Calculated properties

| crystal | space group | case | method | result | experiment |
|---|---|---|---|---|---|
| NbS2Se2W | - | two-dimensional crystal | GGA-PBEsol | density of states within about 0.2 eV of the Fermi level 0.528 states/eV per atom | - |
| F4MnNi | Cmmm, no. 65 | uniaxial strain ∥ [100]: -2.4% | GGA-PBEsol | magnetic moment 0.5 μB/atom | - |
| gaspéite (CNiO3) | - | (0001) biaxial strain, ε = -0.5% | SevenNet-0 (machine-learned potential) | volume 9 Å³/atom | unstrained CNiO3 (R-3c): volume 8.98 Å³/atom (diffraction) |
| GeSi3W2 | C2/m, no. 12 | uniaxial strain ∥ [100]: +1.5% | r²SCAN | density of states within about 0.4 eV of the Fermi level 0.132 states/eV per atom | - |
| Bi2Sb2Se3Te3 | R3m, no. 160 | uniaxial strain ∥ [11-20]: +2% | PET-OMAD-S+D3(BJ) (machine-learned potential) | energy relative to the unstrained cell 1.227 meV/atom; uniaxial stress, positive in tension 0.689 GPa | - |
| GeMgN2 | P3m1, no. 156 | - | PBEsol+D3(BJ) | shear modulus (Hill average) 68.12 GPa; Young's modulus (Hill average) 175.5 GPa; elastic constant C11 245.7 GPa; elastic constant C12 98.78 GPa; elastic constant C13 67.55 GPa; elastic constant C33 282.2 GPa | - |
| In2N5Sc3 | R-3m, no. 166 | (0001) biaxial strain, ε = +1.5% | PBE+rVV10L | computed band gap 1.3 eV | - |
| rock-salt PbTe | Fm-3m | at 1.5 GPa | GGA-PBEsol | lattice constant a 6.378 Å; density 8.573 g/cm³; mean distance to the nearest neighbour 3.189 Å; shortest distance from Pb to its first shell of neighbours 3.189 Å; longest distance from Pb to its first shell of neighbours 3.189 Å; change in volume -3.046 % | PbTe (Fm-3m) at ambient pressure: a = 6.45 Å (286 K); PbTe (NaCl structure, Fm-3m) at ambient pressure: density 8.25 g/cm³ |